[r2SCAN] Sc3CuIn3Si2 (P-62m): formation energy = -0.46 eV per atom
[r2SCAN] beryllia (Pm-3n): calculated direct gap Eg^dir = 5.80 eV; vs experiment: BeO (wurtzite, P63mc): band gap = 10.6 eV
[r2SCAN+rVV10] P5Sr8Te (I-4): optical reflectivity R at 450 nm = 36 %, optical reflectivity R at 550 nm = 25 %, optical reflectivity R at 633 nm = 21 %, optical reflectivity R at 650 nm = 20 %
[HSE06] BaCo2(PO4)2 (P-3): calculated direct gap Eg^dir = 5.14 eV
[HSE06] C13H11CoNO6 (P-1): calculated band-gap energy = 3.58 eV
[r2SCAN+rVV10] 1T-CNb2S2: real part of the dielectric function at 633 nm = 9.8, imaginary part of the dielectric function at 633 nm = 5.4
[r2SCAN] intermetallic MnPtCu2 (I4/mmm): shear modulus = 64.1 GPa, Young's modulus = 170 GPa, ν = 0.33, crystallographic density Dx = 11.8 g/cc, bulk modulus under hydrostatic loading = 167 GPa, universal anisotropy factor AU = 1.0
[r2SCAN+rVV10] C8H4CuN2O4 (Pnma): Néel transition temperature = 15 K, mean-field ordering temperature = 69 K, Weiss temperature θW = -73 K, magnon bandwidth W = 35 meV, maximum spin wave speed c_max = 19 km s⁻¹
[r2SCAN] intermetallic Y3Co2Au (P4/mmm): formation energy = -0.38 eV per atom
[r2SCAN] Cu2InTeS2 (Cc): D(EF) with spin-orbit interaction = 0.49 per eV per atom
[r2SCAN+rVV10] sodium barium actinium selenide NaBa2AcSe4 (P2/m): energy above the hull (EAH) = 32 meV atom⁻¹, atomisation energy per atom = 4.69 eV per atom, crystallographic density Dx = 5.27 g/cc, formation enthalpy with spin-orbit coupling = -2.164 eV per atom
[r2SCAN+U] calcium gallium vanadium oxide CaGa2VO6 (C2/c): ⟨q_Bader⟩(Ca) = 1.64 e, ⟨q_Bader⟩(Ga) = 1.98 e, ⟨q_Bader⟩(V) = 2.12 e, ⟨q_Bader⟩(O) = -1.29 e